DFT results

| Crystal | Symmetry | Case | Functional | Result | experiment |
|---|---|---|---|---|---|
| ordered Ga$_{0.25}$Al$_{0.75}$N | Cm | cell parameters taken from InAl$_{3}$N$_{4}$ | DFT (r2SCAN) | calculated smallest direct gap 3.236 eV | Ga0.25Al0.75N (alloy, wurtzite, P63mc): band gap = 5.25 eV (film, 300 K, deep-UV photoluminescence) |
| Al$_{3}$PAsSb | P3m1 | -1.5% (0001) biaxial strain | HSE06@PBE | calculated band gap 0.90 eV | - |
| GaTi$_{6}$BSb | P$\bar{6}$ | 4 GPa | DFT-PBE | change in volume -2.909 % | - |
| m-ZrO$_{2}$ | - | - | HSE06@PBE | calculated smallest direct gap 5.592 eV | smallest direct gap = 5.3 eV (monoclinic, electron energy loss spectroscopy) |
| Nb$_{2}$PdS$_{3}$Se$_{3}$ | - | free-standing 2D crystal, in-plane strain: +1.2%, biaxial | DFT (r2SCAN) | mean distance to the nearest neighbour 2.453 Å; height between the outermost atoms 3.459 Å; shortest distance from Se to its first shell of neighbours 2.462 Å; longest distance from Se to its first shell of neighbours 3.379 Å | - |
| double perovskite MoFeBa$_{2}$O$_{6}$ | - | - | DFT-PBEsol | density of states within about 0.2 eV of the Fermi level 0.191 states/eV per atom; spin polarisation near the Fermi level -100 %; largest spin moment on one atom 3.693 μB | ordered moment = 4.1 μB (for Fe, give or take 0.1, at 10 K, by neutron diffraction, on a powder) |
| KI | Cmcm | - | DFT-PBEsol | volume 40.4 Å³/atom | KI (Fm-3m): volume = 44.09 Å³/atom (diffraction) |
| ordered Cd$_{0.5}$Zn$_{0.5}$S | P3m1 | -1.5% (0001) biaxial strain | DFT-PBE | volume 22.6 Å³/atom | - |